Calculated properties

optB86b-vdW predicts that SnFeNbLi (#216) has a bulk modulus K of 150 GPa. r2SCAN+D3(BJ) gives C4H8N10O8 (#2) (remark: doubtful) a CBM effective mass of 4.39 m_0. HSE06 gives Bi2TeO6 (#64) an optical absorption threshold at 10 per micron of 3.657 eV, an optical reflectance for 589 nm light of 17.73 %, a refractive index at a wavelength of 589 nm of 2.454, an absorption index k at 589 nm of 0.000, a refractive index at a wavelength of 193 nm of 2.705 and an absorption index k at 193 nm of 1.250. RPA@PBEsol predicts that Co4Si (I4/m) (spins ferromagnetic) (remark: doubtful: it includes the strain energy of another functional's geometry) has a ΔHf of -0.1 eV atom⁻¹. Measurements on ZrO2 (P21/c) find a volume of 11.70 Å³/atom (diffraction). r2SCAN predicts that ZrO2 (#61) has a volume per atom of 13 Å3/atom. TM predicts that MoMnF6 (#194) has a magnetization M of 0.9 μ_B/atom. rev-vdW-DF2 gives TlMoOCl4 (#5) (ε_[001] = +3%, uniaxial) (remark: doubtful: the gap is so narrow that the bands may be crossed or inverted) a theoretical electronic band gap of 0.1 eV. r2SCAN predicts that Ho2CN2O2 (P-3m1) has a maximum local spin moment of 3.930 Bohr magnetons. r2SCAN predicts that Ge2ZnO2Cl2 (#12) has a theoretical electronic band gap of 2.7 eV. PBEsol gives FeY2O4 (#139) (under 4 GPa) a near-Fermi-level density of states (DOS, window half-width ≈ 0.2 eV) of 0.271 states/eV per atom, a spin polarisation in the vicinity of the Fermi level of -65.97 % and a maximum local spin moment of 2.239 Bohr magnetons. HSE06 predicts that Pd7Sn3 (C2/m) (+1% biaxial strain in the (001) plane) has a near-Fermi-level density of states (DOS, window half-width ≈ 0.2 eV) of 0.334 states/eV per atom, a strain energy of 2.188 meV atom⁻¹ and a mean in-plane stress σ∥ (positive = tensile) of 2.044 GPa. HSE06 gives SnIn4Sb2Se (#121) a volume per atom of 34 Å3/atom. HISS gives Cu2USr2S5 (#12) (uniaxially strained by +3% along [001], zero transverse strain) a magnetization M of 0.2 μ_B/atom. PBEsol gives Cd5NiTi2 (#139) a lowest optical-branch frequency at the BZ center (negative for an imaginary mode) of 83.53 cm-1. mBJ gives ordered CdSe0.75Te0.25 (#8) (under biaxial strain of +1.2% in the (100) plane) a theoretical electronic band gap of 1.6 eV. r2SCAN gives Pt4Cu3Al (I4/mmm) (+1% biaxial strain in the (001) plane) a near-Fermi-level density of states (DOS, window half-width ≈ 0.2 eV) of 0.354 states/eV per atom, a strain energy of 0.803 meV atom⁻¹ and a mean in-plane stress σ∥ (positive = tensile) of 1.135 GPa.